With PBE+D3(BJ), we obtain for Tl₄Ga₄S₃Se₅ [P3m1] (+2% biaxial strain in the (0001) plane) a lattice parameter a of 3.955 Å, a unit cell dimension c of 31.80 Å, a density of 6.119 g cm⁻³, an average nearest-neighbor distance ⟨d_NN⟩ of 2.575 Å, a shortest center-to-vertex distance in the Se coordination polyhedron of 2.535 Å and a longest Se bond length in the first coordination shell of 2.693 Å.
Calculations on YSc5N6 [Pmmm] (-1.6% biaxial strain in the (001) plane) with r2SCAN meta-GGA yield a lattice parameter a of 3.181 Å, a b-axis lattice constant of 4.517 Å, a unit cell dimension c of 9.796 Å, a density of 4.692 g cm⁻³, an average nearest-neighbor distance ⟨d_NN⟩ of 2.244 Å and a shortest center-to-vertex distance in the Y coordination polyhedron of 2.259 Å.
Calculations on GaAl2 [C2/c] (at 12 GPa) with DFT (PBEsol) yield a lattice parameter a of 4.819 Å, a b-axis lattice constant of 8.247 Å, a unit cell dimension c of 4.760 Å, a density of 4.631 g cm⁻³, an average nearest-neighbor distance ⟨d_NN⟩ of 2.732 Å and a shortest center-to-vertex distance in the Al coordination polyhedron of 2.732 Å.
Calculations on Si3C [R3m] (at 10 GPa) with DFT (PBEsol) yield a lattice parameter a of 3.183 Å, a unit cell dimension c of 17.98 Å, a density of 3.039 g cm⁻³, an average nearest-neighbor distance ⟨d_NN⟩ of 1.976 Å, a shortest center-to-vertex distance in the Si coordination polyhedron of 1.876 Å and a longest Si bond length in the first coordination shell of 2.297 Å.
With DFT (PBE), we obtain for Ni5Au3 [I4/mmm] (-1% biaxial strain in the (110) plane) a lattice parameter a of 5.477 Å, a unit cell dimension c of 7.199 Å, a density of 13.60 g cm⁻³, an average nearest-neighbor distance ⟨d_NN⟩ of 2.628 Å, a shortest center-to-vertex distance in the Ni coordination polyhedron of 2.628 Å and a longest Ni bond length in the first coordination shell of 2.739 Å.
Calculations on double perovskite LiLa₂TaO₆ (+2% biaxial strain in the (001) plane) with DFT (PBEsol) yield a lattice parameter a of 5.696 Å, a b-axis lattice constant of 5.874 Å, a unit cell dimension c of 9.597 Å, a density of 7.182 g cm⁻³, an average nearest-neighbor distance ⟨d_NN⟩ of 2.082 Å and a shortest center-to-vertex distance in the O coordination polyhedron of 1.988 Å. As measured, LiLa2TaO6 (P21/c) has a = 5.621, b = 5.776 Å (powder X-ray diffraction, on the paper's own axes).
With r2SCAN meta-GGA, we obtain for MgZnO₂ [Cm] (at 2 GPa) a lattice parameter a of 11.65 Å, a b-axis lattice constant of 3.252 Å, a unit cell dimension c of 5.592 Å, a density of 4.335 g cm⁻³, an average nearest-neighbor distance ⟨d_NN⟩ of 1.955 Å and a shortest center-to-vertex distance in the Mg coordination polyhedron of 1.949 Å.
With DFT (PBE), we obtain for Ge₃Si₃N₈ [R3] (-3.6% biaxial strain in the (0001) plane) a lattice parameter a of 9.097 Å, a unit cell dimension c of 5.907 Å, a density of 4.874 g cm⁻³, an average nearest-neighbor distance ⟨d_NN⟩ of 1.744 Å, a shortest center-to-vertex distance in the Si coordination polyhedron of 1.720 Å and a longest Si bond length in the first coordination shell of 1.757 Å.
Calculations on InAlAs2 [R3m] (at 8 GPa) with DFT (PBEsol) yield a lattice parameter a of 4.016 Å, a unit cell dimension c of 19.71 Å, a density of 5.276 g cm⁻³ and an average nearest-neighbor distance ⟨d_NN⟩ of 2.417 Å.
Calculations on Sc₆Ni₇Zn₈Al₈ [Fm3̄m] with DFT (PBE) yield a lattice parameter a of 12.08 Å.
With DFT (PBE), we obtain for Cd₃CSe [Pmmm] a lattice parameter a of 3.870 Å, a b-axis lattice constant of 4.262 Å, a unit cell dimension c of 6.581 Å, a density of 6.551 g cm⁻³ and an average nearest-neighbor distance ⟨d_NN⟩ of 2.394 Å.
Calculations on CoNiSi4 [R-3m] with DFT (PBEsol) yield a lattice parameter a of 3.769 Å, a unit cell dimension c of 37.07 Å, a density of 5.025 g cm⁻³ and an average nearest-neighbor distance ⟨d_NN⟩ of 2.281 Å.